DFT results

Al₃Ni₃PtCo (Amm2) was studied in r2SCAN, where its atomic volume equals 12.0 Å³ per atom.

Within vdW-DF-cx, ordered HgS₀.₂₅Te₀.₇₅ (P3m1) is found to have a formation energy from the elements of -0.15 eV per atom.

Within rVV10, C6Al2Cl10N2S4 (P-1) (at 2 GPa) (remark: doubtful) is found to have an average electron effective mass of 1.68 mₑ.

RbGeBiI₆ (P312) was studied in HSE06, where its density ρ equals 4.272 g/cc, its average nearest-neighbor distance ⟨dNN⟩ equals 3.104 Å, its unit cell dimension a equals 7.839 Å, its lattice parameter c equals 8.243 Å and its average distance from the Rb site to its 6 nearest neighbors equals 3.731 Å.

Within HSE06, PdNiNa₂Cs₂Se₄ (Pmm2) is found to have a calculated band gap Eg of 1.43 eV.

Al₅Cu₄Mn (P4/mmm) was studied in r2SCAN, where its magnetic moment per atom equals 0.23 μ_B/atom.

Within r2SCAN+rVV10, SnZnSSe (P6₃mc) (-1% biaxial strain in the (0001) plane) is found to have an out-of-plane strain normal to (0001) of 0.840 %.

Within MS-PBEl, Mo₂Ba₂CO₅ (P4/mmm) is found to have an atomic volume of 13.6 Å³ per atom.

Al₅NiWTa (Pmm2) was studied in HSE06, where its atomic volume equals 14.7 Å³ per atom.

Within r2SCAN, GaIn₂PtZr₄ (I4mm) is found to have an atomic volume of 20.2 Å³ per atom.

Within r2SCAN, Cd₆BeTe₇ (R3) is found to have a hole effective mass (harmonic mean over directions) of 0.238 mₑ, a VRH shear modulus G of 16.53 GPa, a modulus of elasticity (Hill average) of 43.93 GPa, a C11 of 68.48 GPa and a C12 of 31.32 GPa.

Within HSE06+D3, C₁₀H₄Cl₂N₂S (P1̄) is found to have an atomic volume of 13.2 Å³ per atom. In experiments on it, the volume is 13.25 Å³/atom (299 K, diffraction).

Within PBEsol, Al₅Pt₄Ir (P4/mmm) (remark: without LO-TO splitting) is found to have a highest-frequency Γ mode without LO–TO splitting of 385 cm-1.

Within PET-OMat-S (machine-learned potential), SnZnCu₂SeTe₃ (Ama2) (remark: without LO-TO splitting) is found to have a highest-frequency Γ mode without LO–TO splitting of 192 cm-1.

Within HSE06, BeCdPb₂S₄ (P3m1) is found to have a formation energy from the elements of -0.52 eV per atom.

Within GFN1-xTB (tight binding), AlGaPAs (Pmm2) (+2.25% biaxial strain in the (100) plane, other dimensions held) is found to have an energy relative to the unstrained structure of 10.01 meV atom⁻¹ and a direction-averaged in-plane stress σip (positive for tension) of 3.059 GPa.

Ga₄Ca₂Na (Immm) (-2.25% biaxial strain in the (100) plane) was studied in r2SCAN, where its density of electronic states g(E) within roughly 0.2 eV on either side of the Fermi level equals 0.480 states/eV per atom and its direction-averaged in-plane stress σip (positive for tension) equals -0.997 GPa.

Within r2SCAN+D4, C₂H₆Zn (P2₁/c) (at 2 GPa) is found to have a calculated direct gap Eg,dir of 4.880 eV.

Within r2SCAN0, α-ReCsO₄ (I4₁/amd) is found to have a calculated direct gap Eg,dir of 6.777 eV.

Within r2SCAN+D3(BJ), C₁₂H₁₆Cl₂AuN₄O₈ (P1̄) is found to have a density of electronic states g(E) within roughly 0.4 eV on either side of the Fermi level of 0.066 states/eV per atom.

Within PBEsol, Ga₃Al₅N₄As₄ (Cm) is found to have a density of electronic states g(E) within roughly 0.4 eV on either side of the Fermi level of 0.198 states/eV per atom.

Within r2SCAN, Mg₂SiGeO₆ (P1) (-0.75% uniaxial strain along [001]) is found to have an average electron effective mass of 0.44 mₑ.

GaNiCo₂ (P4/mmm) (spins 90° spiral) was studied in PBEsol, where its density of electronic states g(E) within roughly 0.4 eV on either side of the Fermi level equals 1.375 states/eV per atom, its maximum spin magnetic moment on a single atom equals 1.223 μB and its ΔE with respect to the parallel-spin start equals 45.94 meV per Co atom.

Within MGGAC, As₄Se₂S₃ (C2/c) (-1.2% uniaxial strain along [100]) is found to have a strong-absorption edge at α = 10 × 10⁴ cm⁻¹ of 2.250 eV, a reflectivity at 589 nm of 30.54 %, a real refractive index (589 nm) of 3.436, a real refractive index (193 nm) of 2.062 and a k at 193 nm of 1.764.

Ag₃Cr (I4/mmm) was studied in r2SCAN, where its atomic volume equals 17.1 Å³ per atom.

Nb4Ga3 (I4/mmm) was studied in r2SCAN, where its density of electronic states g(E) within roughly 0.2 eV on either side of the Fermi level equals 0.730 states/eV per atom.

Ni₅Hf₄Y (P4/mmm) was studied in r2SCAN, where its density ρ equals 11.11 g/cc, its average nearest-neighbor distance ⟨dNN⟩ equals 2.719 Å, its unit cell dimension a equals 3.190 Å, its lattice parameter c equals 16.11 Å and its mean first-shell distance ⟨R⟩ for the Ni site equals 2.869 Å.

Ni2CuSe6 (C2/m) was studied in mBEEF, where its density of electronic states g(E) within roughly 0.2 eV on either side of the Fermi level equals 0.434 states/eV per atom.

MgCu2SiSe4 (I-42m) was studied in PBEsol, where its hole effective mass (harmonic mean over directions) equals 0.312 mₑ, its VRH shear modulus G equals 23.77 GPa, its modulus of elasticity (Hill average) equals 63.86 GPa, its C11 equals 90.19 GPa and its C12 equals 61.64 GPa.

Ga5N2PSb2 (R3m) was studied in LDA, where its density of electronic states g(E) within roughly 0.2 eV on either side of the Fermi level equals 0.157 states/eV per atom.

Within PBEsol+DMFT, Au2MoO4 (Fd-3m) is found to have a largest persistent d-electron local moment in the paramagnet of 0.040 μB and a largest instantaneous d-shell magnetic moment of 1.574 μB.

Within PBEsol, Co₆Mn₅Si (Immm) is found to have a longest Si–X distance (X = first-shell neighbor) of 2.412 Å.